DFT results

cubic GaBaLi3Te4 in #215; DFT (PBEsol); crystallographic density D_x 4.182 g/cm^3; ⟨d_NN⟩ 2.797 angstrom; unit-cell parameter a 6.643 angstrom; ⟨d_NN⟩ (Ba site, 10-fold coordination) 3.243 angstrom
tetragonal HfFeLiO4 in #119; DFT (PBE); ΔH_f -2.40 eV per atom
hcp Cs; DFT (LDA) (remark: doubtful: it includes the strain energy of another functional's geometry); energy relative to bcc 4.64 meV/atom
hexagonal VWS4 in #187, under uniaxial strain of +1% in the [1-100] direction, other dimensions fixed; PBE+D3(BJ); ⟨d_NN⟩ 2.375 angstrom; min. S–1NN distance 2.345 angstrom; maximum distance from S to its first-shell neighbors 2.412 angstrom
tetragonal Ni3Pd3CoMn in #115; DFT (r2SCAN); density of states N(E) averaged over approximately E_F ± 0.2 eV 0.686 states/eV per atom; spin polarisation near the Fermi level -61.54 %; max. atomic spin moment m_s 4.016 μ_B
rhombohedral CuTi in #166; PET-OMat-S (machine-learned potential); atomic volume 14.4 Å³ per atom; vs experimental value: CuTi (P4/mmm): volume 14.08 Å³/atom (diffraction)
orthorhombic AuCoNbLa in #38; PET-OMat-S (machine-learned potential) (remark: without LO-TO splitting); highest phonon wavenumber at q = 0 (without LO–TO splitting) 178 cm-1
trigonal CrLiS2 in #164; WC (remark: not the ground state); magnetic moment per atom 0.75 μ_B/atom
Ba3In2O6 in I4/mmm; DFT (r2SCAN); computed min. direct gap 1.968 eV
fcc Fe in #225; EAM (force field) (remark: not the ground state); atomic volume 12.2 Å³ per atom; vs experimental value: volume 11.58 Å³/atom (diffraction)
ScAlSb2 in P3m1, at 4 GPa; DFT (PBEsol); atomic volume 30.0 Å³ per atom
monoclinic PtHfS4 in #10; PBE+D3(BJ); average electron effective mass 0.45 m_0
monoclinic ordered Sn0.25Si0.75S2 in #5; DFT (r2SCAN) (remark: doubtful); hole conductivity effective mass (directional harmonic mean) 1.819 m_0
TaNb2VO10 in Pm, +2.4% uniaxial strain along [010]; RPBE; computed min. direct gap 1.587 eV
2H delafossite AlCuO2; MACE-MPA-0 (machine-learned potential); relative total energy (P3m1 phase taken as zero) -416.0 meV/atom
AlSb in F-43m; RPBE (remark: without LO-TO splitting); highest phonon wavenumber at q = 0 (without LO–TO splitting) 300 cm-1; vs experimental value: highest zone-centre phonon 319 cm⁻¹ (infrared reststrahlen reflectivity)
Li2SnMoO6 in R3; DFT (PBE) (remark: without LO-TO splitting); highest phonon wavenumber at q = 0 (without LO–TO splitting) 800 cm-1
Nb6Ni16Ge6Si in Fm-3m; DFT (PBE); ΔH_f -0.41 eV per atom
KAgAlF5 in Pmmm, +2.25% shear strain between [001] and [100]; DFT (PBE); average electron effective mass 0.66 m_0
tetragonal Ti2BiNaO6 in #99, at 4 GPa; GW (G0W0@PBE); computed min. direct gap 4.019 eV; vs experimental value: Na0.5Bi0.5TiO3 (alloy, R3c) at ambient pressure: optical gap 3.03 eV (ceramic, direct-gap Tauc extrapolation, UV-visible Tauc plot)
rhombohedral GaAuTe2 in #166; DFT (PBEsol); density of states N(E) averaged over approximately E_F ± 0.2 eV 0.486 states/eV per atom; ⟨v_F⟩ 8.943 10⁵ m/s
tetragonal PdNd2O4 in #139; SevenNet-0 (machine-learned potential); bulk modulus B 132 GPa
In2AsAl2N5 in R3m; PBE+D3 (remark: doubtful: it includes the strain energy of another functional's geometry); ΔH_f -0.23 eV per atom
NaScMn4As4 in C2/m, -1% biaxial strain in the (010) plane; DFT (PBEsol); density of states N(E) averaged over approximately E_F ± 0.2 eV 0.583 states/eV per atom; spin polarisation near the Fermi level -27.20 %; max. atomic spin moment m_s 1.892 μ_B; E_strained − E_unstrained 1.262 meV/atom; avg. in-plane stress (+ = tension) -1.377 GPa